Within r2SCAN+rVV10, K2TiCl6 in P-31m is found to have an atomic volume of 30.8 Å3/atom. In the lab, K2TiCl6 (Fm-3m) shows a volume of 26.08 Å³/atom (diffraction).

Within DFT-PBE, the CH$_2$-bridged Si dimer with F on the left atom and NH$_2$ on the right at −1% applied strain is found to have a combined strain and steric hindrance energy of 0.36 eV per dimer and an IE of 4.21 eV.

Within r2SCAN+rVV10, Al$_2$Se$_2$Te in I4$_1$md is found to have a magnetization M of 0.00 μ_B/atom.

Within r2SCAN+rVV10, Cl$_3$KSn in Pnma is found to have a crystal density of 3.19 g/cm³, an energy above the convex hull of competing phases of 2 meV per atom and a cohesive energy of 3.33 eV atom⁻¹.

Within our DFT code (r2SCAN), silicon with beryllium and phosphorus concentrations of 10^17.3 and 10^16 cm⁻³ respectively, grown at 1100 °C under a hydrogen partial pressure of 10^−4 bar and post-annealed at 600 °C (remark: in holes, at the solubility limit) is found to have a log10 of the doping limit per cubic centimeter of 16.86.

The (11-20) surface of HfTi2 in P6/mmm was studied in DFT-r2SCAN, where its WF equals 4.21 eV.

GeO2, doped with 10^18.3 cm⁻³ In, grown at 1000 °C with anion share 0.9 and 10^−0.5 bar of hydrogen, annealed at 800 °C was studied in VASP (PBEsol with hybrid band edges) (remark: hydrogen from H2 or its compound with the anion, whichever gives it the lower chemical potential), where its acceptor ionization energy equals 0.112 eV.

C: diamond with 3 C removed, in charge state −1, structure 3556ab was studied in our DFT code (PBEsol), where its energy change from the start equals -1.66 eV.